{"formula": "Sc2Ru12P7", "sg": "P-6", "xc": "isotropic Eliashberg theory in r2SCAN", "Tc obtained from the isotropic Eliashberg equations with the r²SCAN functional [K]": 1.0}
{"formula": "tetragonal In2AsS", "sg": "P4/mmm, no. 123", "xc": "isotropic Eliashberg theory in r2SCAN", "Tc obtained from the isotropic Eliashberg equations with the r²SCAN functional [K]": 0.8}
{"formula": "cubic ZrNbRh6", "sg": "Fm-3m, no. 225", "xc": "isotropic Eliashberg theory in r2SCAN", "Tc obtained from the isotropic Eliashberg equations with the r²SCAN functional [K]": 0.0}
{"formula": "tetragonal NdNiPt2Si", "sg": "P4mm, no. 99", "xc": "isotropic Eliashberg theory in r2SCAN", "Tc obtained from the isotropic Eliashberg equations with the r²SCAN functional [K]": 0.0}
{"formula": "tetragonal Ti4CO", "sg": "I-4m2, no. 119", "xc": "isotropic Eliashberg theory in r2SCAN", "Tc obtained from the isotropic Eliashberg equations with the r²SCAN functional [K]": 1.6}
{"formula": "trigonal ScHf2N3", "sg": "P-3m1, no. 164", "xc": "isotropic Eliashberg theory in r2SCAN", "Tc obtained from the isotropic Eliashberg equations with the r²SCAN functional [K]": 4.1}
{"formula": "SmPtGe", "sg": "Pnma", "xc": "isotropic Eliashberg theory in r2SCAN", "Tc obtained from the isotropic Eliashberg equations with the r²SCAN functional [K]": 1.8}
{"formula": "inverse perovskite La3InO", "observed": "superconducting temperature 10 K (perovskite)", "xc": "isotropic Eliashberg theory in r2SCAN", "Tc obtained from the isotropic Eliashberg equations with the r²SCAN functional [K]": 0.0}
{"formula": "orthorhombic Mg2Pd5Sb", "sg": "Pbam, no. 55", "xc": "isotropic Eliashberg theory in r2SCAN", "Tc obtained from the isotropic Eliashberg equations with the r²SCAN functional [K]": 0.0}
{"formula": "Zr2Ni12P7", "sg": "P-6", "xc": "isotropic Eliashberg theory in r2SCAN", "Tc obtained from the isotropic Eliashberg equations with the r²SCAN functional [K]": 0.0}
{"formula": "Ni7Sn8", "sg": "P2/m", "xc": "isotropic Eliashberg theory in r2SCAN", "Tc obtained from the isotropic Eliashberg equations with the r²SCAN functional [K]": 0.0}
{"formula": "orthorhombic Sc3CO2", "sg": "Immm, no. 71", "xc": "isotropic Eliashberg theory in r2SCAN", "Tc obtained from the isotropic Eliashberg equations with the r²SCAN functional [K]": 0.0}
{"formula": "orthorhombic Zr2CuSi4", "sg": "Cmcm, no. 63", "xc": "isotropic Eliashberg theory in r2SCAN", "Tc obtained from the isotropic Eliashberg equations with the r²SCAN functional [K]": 0.0}
{"formula": "orthorhombic LiSc2O3", "sg": "Cmmm, no. 65", "xc": "isotropic Eliashberg theory in r2SCAN", "Tc obtained from the isotropic Eliashberg equations with the r²SCAN functional [K]": 1.9}
{"formula": "cubic HfZr3O", "sg": "Pm-3m, no. 221", "xc": "isotropic Eliashberg theory in r2SCAN", "Tc obtained from the isotropic Eliashberg equations with the r²SCAN functional [K]": 0.5}
{"formula": "monoclinic Ti6C5", "sg": "C2/m, no. 12", "xc": "isotropic Eliashberg theory in r2SCAN", "Tc obtained from the isotropic Eliashberg equations with the r²SCAN functional [K]": 0.0}
{"formula": "Sc4AsS3", "sg": "I4/mmm", "xc": "isotropic Eliashberg theory in r2SCAN", "Tc obtained from the isotropic Eliashberg equations with the r²SCAN functional [K]": 1.6}
{"formula": "tetragonal HgCd2", "sg": "I4/mmm, no. 139", "xc": "isotropic Eliashberg theory in r2SCAN", "Tc obtained from the isotropic Eliashberg equations with the r²SCAN functional [K]": 1.7}
{"formula": "orthorhombic Ni3Sn2", "sg": "Pnma, no. 62", "xc": "isotropic Eliashberg theory in r2SCAN", "Tc obtained from the isotropic Eliashberg equations with the r²SCAN functional [K]": 0.0}
{"formula": "rhombohedral Ca3Tl4", "sg": "R-3, no. 148", "xc": "isotropic Eliashberg theory in r2SCAN", "Tc obtained from the isotropic Eliashberg equations with the r²SCAN functional [K]": 1.2}
{"formula": "face-centered cubic Pt", "observed": "superconducting temperature 0.0019 K (only powdered Pt superconducts)", "xc": "isotropic Eliashberg theory in r2SCAN", "Tc obtained from the isotropic Eliashberg equations with the r²SCAN functional [K]": 1.7}
{"formula": "TbNiGa", "sg": "Pnma", "xc": "isotropic Eliashberg theory in r2SCAN", "Tc obtained from the isotropic Eliashberg equations with the r²SCAN functional [K]": 1.4}
{"formula": "hexagonal Nb3AlC2", "sg": "P63/mmc, no. 194", "xc": "isotropic Eliashberg theory in r2SCAN", "Tc obtained from the isotropic Eliashberg equations with the r²SCAN functional [K]": 0.6}
{"formula": "rock-salt ScS", "sg": "Fm-3m", "observed": "superconducting temperature 4.8 K (by specific heat, on a polycrystal)", "xc": "isotropic Eliashberg theory in r2SCAN", "Tc obtained from the isotropic Eliashberg equations with the r²SCAN functional [K]": 8.5}